crystal; symmetry; case; functional; remark; result; measured
GeSc2Te4; R-3m; +1% biaxial strain in the (0001) plane; DFT-LDA; -; "energy relative to the unstrained cell 1.596 meV/atom; mean in-plane stress, positive in tension 0.908 GPa"; -
orthorhombic GaAl2N3; Imm2, orthorhombic; -; r2SCAN meta-GGA; -; formation energy -1.29 eV/atom; -
rhombohedral Y2Rh3Si; R-3m, rhombohedral; -; r2SCAN meta-GGA; -; "resistivity from phonons at 300 K (in the basal plane) 37.66 μΩ cm; resistivity from phonons at 300 K (along c) 15.44 μΩ cm; electron-phonon coupling constant λ 0.465; electrons' mean free path at 300 K 6.140 nm"; -
tetragonal B2AsSb; P-4m2, tetragonal; -; HSE06 hybrid DFT; -; calculated smallest direct gap 1.492 eV; -
tetragonal TaRhNiCu; I-4m2, tetragonal; -; r2SCAN meta-GGA; without LO-TO splitting; highest zone-center phonon frequency 233 cm-1; -
Ge3Si; Pmma; -; Tersoff (force field); without LO-TO splitting; highest zone-center phonon frequency 435 cm-1; -
tetragonal HfTiAu2; P4mm, tetragonal; -; PET-MAD-S 1.6 (machine-learned potential); -; lowest optical phonon at the zone centre (negative if imaginary) 97.07 cm⁻¹; -
trigonal CsRb2Cl3; P-3m1, trigonal; -; HSE06 hybrid DFT; without LO-TO splitting; highest zone-center phonon frequency 148 cm-1; -
tetragonal Y3Fe2Zn; P4/mmm, tetragonal; -; GGA-PBEsol; -; "lattice constant a 3.393 Å; lattice constant c 10.27 Å; density 6.236 g/cm³; mean distance to the nearest neighbour 2.922 Å"; -
ScAt3; Cmcm; -; HSE06+D3(BJ); doubtful; hole mass (harmonic mean over directions) 0.315 m_e; -
InAl5AsSb5; P3m1; -; GGA-PBEsol; -; mean electron effective mass 0.07 m_e; -
monoclinic Sc2CuPdAl2; C2/m, monoclinic; -; HSE06 hybrid DFT; -; volume 16.8 Å³/atom; -
rhombohedral InB5P6; R3, rhombohedral; -; GFN1-xTB (tight binding); -; volume 14.1 Å³/atom; -
orthorhombic SrIr2B2; Fddd, orthorhombic; -; DFT-LDA; -; volume 14.9 Å³/atom; volume 15.19 Å³/atom (diffraction)
monoclinic Sr6Bi3I2Br; C2/m, monoclinic; -; HSE06 hybrid DFT; -; "density 5.076 g/cm³; mean distance to the nearest neighbour 3.359 Å; lattice constant a 8.496 Å; lattice constant b 14.71 Å; lattice constant c 8.281 Å; β of the conventional cell 110.0 °"; -
rhombohedral SrCu4Ag; R3m, rhombohedral; -; HSE06 hybrid DFT; -; volume 17.7 Å³/atom; -
cubic HfAuCuIn; F-43m, cubic; -; GGA-PBEsol; -; bulk modulus 144 GPa; -
hexagonal Ta4ZnGeC2; P-6m2, hexagonal; -; PET-OMAD-S (machine-learned potential); -; bulk modulus 184 GPa; -
hexagonal VWRuC; P-6m2, hexagonal; -; r2SCAN meta-GGA; -; "density 11.94 g/cm³; mean distance to the nearest neighbour 2.202 Å; lattice constant a 2.914 Å; lattice constant c 13.16 Å; mean distance from the V site to its 3 nearest neighbours 1.997 Å"; -
tetragonal Cs2TeCl4IBr; I4mm, tetragonal; -; r2SCAN meta-GGA; -; "density 3.767 g/cm³; mean distance to the nearest neighbour 2.902 Å; lattice constant a 7.863 Å; lattice constant c 10.58 Å; mean distance from Br to its nearest neighbour 2.740 Å; mean distance from I to its nearest neighbour 2.922 Å"; -
orthorhombic GaAl3Sb2As2; Pmm2, orthorhombic; -; vdW-DF2; -; "shear modulus (Hill average) 30.14 GPa; Young's modulus (Hill average) 73.66 GPa; highest zone-centre vibration of the computed cell 319.2 cm⁻¹; energy of mixing from GaAl3As4 and GaAl3Sb4 in the Pmm2 structure 33.20 meV/atom; Poisson's ratio (Hill average) 0.222; Vickers hardness (empirical estimate) 4.552 GPa"; -
tetragonal Cd2Zn3Te5; I-4m2, tetragonal; -; PET-OMat-S (machine-learned potential); -; "elastic constant C44 24.88 GPa; Poisson's ratio (Hill average) 0.300; longitudinal speed of sound in a polycrystal 3.403 km/s; transverse speed of sound in a polycrystal 1.820 km/s; elastic Debye temperature 190.3 K"; -
monoclinic ScInZn2Rh2O8; C2/m, monoclinic; -; AM05; -; formation energy -1.58 eV/atom; -
rhombohedral Nb2Mo3; R-3m, rhombohedral; -; DFT-LDA; -; density of states within about 0.2 eV of the Fermi level 0.580 states/eV per atom; -